Simulation summary

formula & space group & system & functional & remark & highest phonon wavenumber at q = 0 (without LO–TO splitting) [cm-1] & measured \\
\hline
MnSnTa2O8 & C2/m & - & PET-OMat-S (machine-learned potential) & without LO-TO splitting & 899 & - \\
wurtzite GaN & P63mc & +0.75% biaxial strain in the (0001) plane & DFT-PBE & without LO-TO splitting & 651 & unstrained GaN (P63mc): highest zone-centre phonon = 692 cm⁻¹ (300 K, inelastic x-ray scattering) \\